Formula & Symmetry & Case & Functional & Mean atomic volume [Å³/atom] & measured \\
\hline
MoSi$_{2}$C$_{3}$ & No. 44 & [100] axis strained uniaxially by -1.5% & PBE & 11.3 & - \\
WAs$_{2}$ & No. 139 & - & MACE-MPA-0 (machine-learned potential) & 17.8 & - \\
trigonal Te & - & [11-20] axis strained uniaxially by -1.6% & PBEsol & 31.5 & unstrained Te (P3121): volume 33.94 Å³/atom (diffraction) \\
Nb2WMoS8 & Pmm2 & - & PBE+D3(BJ) & 18.0 & - \\
L12 LaSn3 & Pm-3m & +1.5% uniaxial strain along [001] & LDA & 26.2 & unstrained LaSn3 (Pm-3m): volume 27.34 Å³/atom (diffraction) \\
Zn$_{2}$ScAl$_{3}$O$_{8}$ & No. 166 & -0.8% (0001) biaxial strain & rigid-ion Morse (force field) & 9.9 & - \\
Ti$_{8}$Mo$_{4}$CN$_{3}$ & No. 164 & P = 16 GPa & r2SCAN & 12.3 & - \\
In$_{2}$Te$_{3}$ & No. 166 & - & PBE+D3(BJ) & 29.8 & In2Te3 (F-43m): volume 35.18 Å³/atom (diffraction) \\
spinel Cr$_{3}$O$_{4}$ & No. 227 & P = 8 GPa & PBEsol & 9.8 & - \\
infinite-layer CaFeO$_{2}$ & No. 123 & - & CHGNet 0.3.0 (machine-learned potential) & 12.9 & volume 12.69 Å³/atom (diffraction) \\
CoRuNi$_{2}$ & No. 12 & - & PBEsol & 11.2 & - \\
SiGeO4 & Pnc2 & - & r2SCAN & 8.4 & - \\
HfMoN$_{2}$ & No. 164 & [1-100] axis strained uniaxially by +2.25% & PET-OMAD-S (machine-learned potential) & 10.8 & - \\
Mn$_{6}$IrPd & No. 187 & [0001] axis strained uniaxially by -1.6% & PET-OMAD-S (machine-learned potential) & 11.3 & - \\
ordered PbS$_{0.75}$Se$_{0.25}$ & No. 166 & -1% (0001) biaxial strain & PET-OMat-S (machine-learned potential) & 27.5 & - \\
NbMoSe$_{2}$S$_{2}$ & No. 156 & P3m1 atomic arrangement with 10% mixed pairs & PBE+D3(BJ) & 19.2 & - \\
SnZnTe$_{2}$ & No. 166 & - & MACE-MPA-0 (machine-learned potential) & 28.0 & - \\
Cd$_{6}$SSe$_{5}$ & No. 156 & - & Stillinger-Weber (force field) & 27.2 & - \\
ordered In$_{0.5}$Ga$_{0.5}$N & No. 156 & P = 4 GPa & PET-MAD-S 1.6 (machine-learned potential) & 13.1 & - \\
AsSI & No. 62 & +2% (001) biaxial strain & rev-vdW-DF2 & 27.8 & - \\
BaLa$_{2}$TiO$_{6}$ & No. 155 & P = 4 GPa & PET-MAD-S 1.6+D3(BJ) (machine-learned potential) & 16.6 & - \\
HfO2 & Pca21 & - & PW91 & 11.2 & HfO2 (P21/c): volume 11.53 Å³/atom (diffraction) \\
Eu$_{5}$CuSb$_{3}$ & No. 193 & - & PBE+U & 32.3 & - \\
Fe$_{7}$Co$_{4}$Ni$_{3}$ & No. 99 & - & EAM (force field) & 11.4 & - \\